First-principles data

[HSE06] Ga2Al4Sb3As3 (space group I-42d): computed direct gap Eg^dir = 1.67 eV
[HSE06] calcite-type AlBO3 (space group R-3c, rhombohedral): computed direct gap Eg^dir = 8.05 eV
[HSE06] CuAuSiTe3 (space group Cc, monoclinic): computed direct gap Eg^dir = 0.52 eV
[HSE06] Li2TiS3 (space group C2/c, monoclinic): computed direct gap Eg^dir = 2.04 eV
[HSE06] α-AlF3 (space group R-3c, rhombohedral): computed direct gap Eg^dir = 10.53 eV; vs experimental value: band gap = 11.0 eV (approximate value)
[HSE06] BaLaNb2O3N3 (space group P1): computed direct gap Eg^dir = 1.94 eV, computed band gap in the presence of spin-orbit coupling = 1.93 eV, calculated density = 6.67 g/cc, signed distance to the hull of all other phases (positive above) = 21 meV per atom
[HSE06] BeB2CN4 (space group I-42m): computed direct gap Eg^dir = 5.58 eV
[HSE06] PtIrTeSe3 (space group Pnma, orthorhombic): computed direct gap Eg^dir = 1.15 eV
[HSE06] Co3ScO6 (space group C2/m): computed direct gap Eg^dir = 4.16 eV
[HSE06+D3] chalcopyrite LiAlTe2: computed direct gap Eg^dir = 2.94 eV, computed band gap in the presence of spin-orbit coupling = 2.69 eV, calculated density = 4.29 g/cc, signed distance to the hull of all other phases (positive above) = -49 meV per atom
[HSE06] SrLa2O4 (space group Fd-3m, cubic): computed direct gap Eg^dir = 5.16 eV, calculated density = 5.23 g/cc, signed distance to the hull of all other phases (positive above) = 61 meV per atom
[r2SCAN] Te3Se3 (space group R-3, rhombohedral): computed direct gap Eg^dir = 1.24 eV; vs experimental value: Se0.5Te0.5 (alloy, P3121): optical gap = 0.75 eV (approximate, nominal composition, optical absorption)
[r2SCAN] Pr2MgNiO6 (space group P63mc, hexagonal) (remark: 4f levels left out): computed direct gap Eg^dir = 2.18 eV
[HSE06] Na6LaSb3 (space group R-3m, rhombohedral): computed direct gap Eg^dir = 1.15 eV, calculated density = 3.92 g/cc, signed distance to the hull of all other phases (positive above) = 56 meV per atom
[HSE06] Mg2SnO4 (space group P4122, tetragonal): computed direct gap Eg^dir = 4.86 eV
[r2SCAN] Al2Ti2SnGeSiO13 (space group P3, trigonal): computed direct gap Eg^dir = 3.55 eV
[HSE06] Pt15Sn14S18 (space group R3, rhombohedral): computed direct gap Eg^dir = 0.57 eV
[HSE06] InGaP2 (space group F-43m): computed direct gap Eg^dir = 1.48 eV, computed band gap in the presence of spin-orbit coupling = 1.44 eV, calculated density = 4.45 g/cc, signed distance to the hull of all other phases (positive above) = 40 meV per atom; vs experimental value: InGaP2 (phase not stated): band gap = 1.83 eV (p-type layer in tandem cell); InGaP2 (alloy, F-43m): band gap = 1.9 eV (295 K)
[HSE06] Cs2Tl8Al10HfGe9O40 (space group P-4, tetragonal): computed direct gap Eg^dir = 4.83 eV, calculated density = 4.53 g/cc, signed distance to the hull of all other phases (positive above) = 21 meV per atom
[HSE06] ramsdellite TiO2: computed direct gap Eg^dir = 4.28 eV, calculated density = 3.89 g/cc, signed distance to the hull of all other phases (positive above) = 62 meV per atom; vs experimental value: density = 3.87 g/cm³ (TiO2-R (ramsdellite)); TiO2 (anatase, I41/amd): smallest direct gap = 3.5 eV
[HSE06] Tl4CdNb2O8 (space group C2, monoclinic): computed direct gap Eg^dir = 3.72 eV, computed band gap in the presence of spin-orbit coupling = 3.55 eV, calculated density = 6.20 g/cc, signed distance to the hull of all other phases (positive above) = 45 meV per atom
[HSE06] AgAlGe2As4 (space group I-4, tetragonal): computed direct gap Eg^dir = 0.60 eV
[HSE06] wurtzite-derived BeSiN2: computed direct gap Eg^dir = 6.66 eV, calculated density = 3.26 g/cc; vs experimental value: density = 3.24 g/cm³ (298 K, X-ray)
[HSE06] perovskite BaZrS3 (space group Pnma, orthorhombic): computed direct gap Eg^dir = 1.80 eV; vs experimental value: band gap = 1.81 eV (distorted perovskite, ceramic, 300 K, photoluminescence)